| Formula | Symmetry | System | measured | Theory | Remark | Result |
|---|---|---|---|---|---|---|
| ordered Sn0.25Ge0.375Si0.375 | P3m1, no. 156 | indium at the germanium position (site 3 of 3), 1/12 substitution | - | PBE+rVV10L | doubtful | total magnetization of the cell 0.280 μB; largest local magnetic moment (spin contribution) 0.036 μB |
| Cd2ZnSeTe2 | P3m1, no. 156 | - | - | PBEsol | - | cell length a 4.393 angstrom; c lattice constant 10.80 angstrom; theoretical density 5.745 g/cm³; nearest-neighbor distance averaged over all atoms 2.639 angstrom; minimum atomic pair distance r_min 2.625 angstrom |
| ThCr2Si2-type BaRu2As2 | - | (101)-oriented surface, 4.0 Å thick film | - | PBE | - | valence band maximum below the vacuum level 4.22 eV |
| CoAl2O4 | Fd-3m | - | CoAl2O4 (Fd-3m): band gap 3.9 eV (powder, nanostructure, diffuse reflectance) | PBE | doubtful | calculated widest DOS gap near the Fermi level E_F 1.326 eV |
| Y3NiPd2Al3 | P-6, no. 174 | - | - | MACE-MPA-0 (machine-learned potential) | - | transverse sound velocity v_t of the polycrystalline aggregate 2.408 km/s; Θ_D (elastic) 296.7 K |
| Fe2Ni2AuCu | Pm, no. 6 | - | - | PBE | - | cell length a 4.467 angstrom; unit-cell parameter b 2.659 angstrom; c lattice constant 6.427 angstrom |
| PdNi | R-3m, no. 166 | (10-10)-oriented surface, 6.1 Å thick film | - | LDA | - | γ_surf 2.23 J/m^2 |
| Ni2GeSi | Pmc21 | (010) surface, 16.9 Å film | - | PBE | doubtful: it includes the strain energy of another functional's geometry | γ_surf 1.92 J/m^2 |
| MgZnF4 | Cmmm | (100) surface, 10.1 Å film | - | PBE | - | nearest-neighbor distance averaged over all atoms 2.000 angstrom; separation of the film's two opposite outermost atomic planes 9.239 angstrom; minimum atomic pair distance r_min 1.919 angstrom |
| Mg2Zn2Cd2SSe5 | P3m1 | - | - | PET-OMAD-S (machine-learned potential) | - | enthalpy of formation -0.80 eV per atom |
| PtNiSi2 | Pmc21, no. 26 | (010)-oriented surface, 11.6 Å thick film | - | LDA | - | mean density of states in a window of roughly ±0.2 eV centred on E_F 0.479 states/eV per atom |
| ordered Cd0.4Zn0.6S | R3m, no. 160 | (11-20)-oriented surface, 5.9 Å thick film | - | MACE-MPA-0 (machine-learned potential) | - | γ_surf 0.36 J/m^2 |
| r-BN | - | 2D sheet, 2-layer | - | vdW-DF-C09 | doubtful | valence band maximum below the vacuum level 5.89 eV |
| In2GaAlN4 | Cm, no. 8 | - | - | PBEsol | - | cell length a 12.37 angstrom; unit-cell parameter b 3.331 angstrom; c lattice constant 5.768 angstrom; theoretical density 6.038 g/cm³; nearest-neighbor distance averaged over all atoms 1.965 angstrom; conventional unit-cell parameter β 117.8 deg |
| WTe2 | Pmn21, no. 31 | - | formation enthalpy -38 kJ/mol (single crystal, 298.15 K, fluorine combustion calorimetry) | LDA | doubtful: it includes the strain energy of another functional's geometry | enthalpy of formation -0.11 eV per atom |
| Se | Pbam | - | - | RPBE | doubtful | mean density of states in a window of roughly ±0.4 eV centred on E_F 0.421 states/eV per atom |
| YCl | R-3m, no. 166 | - | - | r2SCAN+D3(BJ) | - | cell length a 3.734 angstrom; c lattice constant 27.79 angstrom; theoretical density 3.692 g/cm³; nearest-neighbor distance averaged over all atoms 2.761 angstrom; mean spacing of neighbouring layers 9.264 angstrom |
| AlNbO4 | Pbcn, no. 60 | zinc at the aluminum position, 1/8 substitution | - | PET-OMat-S (machine-learned potential) | - | ΔE_sub 5.49 eV |
| InGaTeSe | Ima2 | - | - | RPBE | doubtful: it includes the strain energy of another functional's geometry | enthalpy of formation -0.33 eV per atom |
| SnCuO2 | - | Sb substituting for Cu in a sheet, 25% Sb | - | LDA | - | vertical height h between the lowest and highest atoms 2.239 angstrom; avg. dopant–NN distance (4 neighbors) 2.074 angstrom; relative change in area per atom 1.210 % |
| ZrTiNbN3 | I4mm | neutral N vacancy (next to 1 Nb, 4 Ti and 1 Zr), under -1% of biaxial strain in the (001) plane, 30-atom cell | - | PBE | - | mean radial displacement of the defect's first coordination shell (positive outward) 0.093 angstrom; maximum displacement of a host atom from its unrelaxed position 0.109 angstrom |
| ordered Ta2Se0.5S0.5 | P4mm, no. 99 | (110)-oriented surface, 9.4 Å thick film | - | PET-MAD-S 1.6 (machine-learned potential) | - | γ_surf 1.53 J/m^2 |
| Sr2HfTiO6 | I4/m, no. 87 | tantalum at the hafnium position, 1/4 substitution | - | PBEsol | doubtful | total magnetization of the cell 0.254 μB; largest local magnetic moment (spin contribution) 0.043 μB |
| MnFeIn4O8 | F-43m, no. 216 | - | - | LDA | not the ground state | net magnetic moment μ 0.65 μB per atom |